DFT results

compound; space group; system; method; remark; highest phonon wavenumber at q = 0 (without LO–TO splitting) [cm-1]; experiment
HfSiC2; P63mc, No. 186; -; PET-OMat-S (machine-learned potential); without LO-TO splitting; 790; -
diamond cubic Si; Fd-3m; -; r²SCAN; without LO-TO splitting; 518; highest zone-centre phonon 520.9 cm⁻¹ (Raman)
ordered Cd0.25Hg0.75S0.75Se0.25; Amm2, No. 38; -; Stillinger-Weber (force field); without LO-TO splitting; 351; -
iron selenide; -; two-dimensional crystal; PET-OMat-S (machine-learned potential); without LO-TO splitting; 313; -